{"formula": "C₅H₄O₃", "sg": "P2₁/c, #14", "case": "at 4 GPa", "xc": "HSE06+D3", "lattice constant a [Å]": 4.846, "lattice constant b [Å]": 5.528, "lattice constant c [Å]": 14.85, "density [g/cm³]": 1.877, "mean distance to the nearest neighbour [Å]": 1.138, "shortest distance from C to its first shell of neighbours [Å]": 1.072, "measured": "C5H4O3 (P21/c): a = 5.108, b = 5.854, c = 16.014 Å (120 K, X-ray diffraction, on the paper's own axes)"}
{"formula": "ordered Sr₀.₅Ca₀.₅La₂O₄", "sg": "Amm2, #38", "xc": "DFT-HSE06", "computed band gap [eV]": 4.1}
{"formula": "Cu₂AuNi₃", "sg": "P6/mmm, #191", "xc": "DFT-r2SCAN", "density [g/cm³]": 9.928, "mean distance to the nearest neighbour [Å]": 2.443, "lattice constant a [Å]": 4.946, "lattice constant c [Å]": 3.949, "mean distance from the Cu site to its 9 nearest neighbours [Å]": 2.576}
{"formula": "AuNa2AsS4", "sg": "Pmn21", "xc": "DFT-PBEsol", "energy of formation [eV/atom]": -0.5}